Crystal	Space group	Method	Result	observed
CaO2H2	Pmn21	PBE	mean atomic volume 14.4 Å³ per atom	CaO2H2 (P-3m1): volume = 10.96 Å³/atom (diffraction)
tetragonal CsSH	P4mm	r²SCAN	calculated density 3.43 g/cm^3; atomisation energy per atom 2.91 eV atom⁻¹	-
(C3N3Cl3)(CCl4)3	R3m	r2SCAN+D4	net magnetic moment μ 0.00 μ_B/atom	-
SnIF	Pnma	r2SCAN+rVV10	mean atomic volume 28.6 Å³ per atom	-
monoclinic BiBa3O3I3	P21/m	HSE06	calculated minimum direct energy gap 4.36 eV	-
monoclinic ordered AgTe0.5S1.5	Cc	HSEsol	net magnetic moment μ 0.00 μ_B/atom	-
Cs2Sr2(O2)3	P63/m	HSE06	calculated electronic band gap 3.71 eV	-
tetragonal GaLi2BO4	I-4	r²SCAN	calculated density 3.70 g/cm^3; decomposition energy (negative if stable) 31 meV/atom; atomisation energy per atom 5.30 eV atom⁻¹	-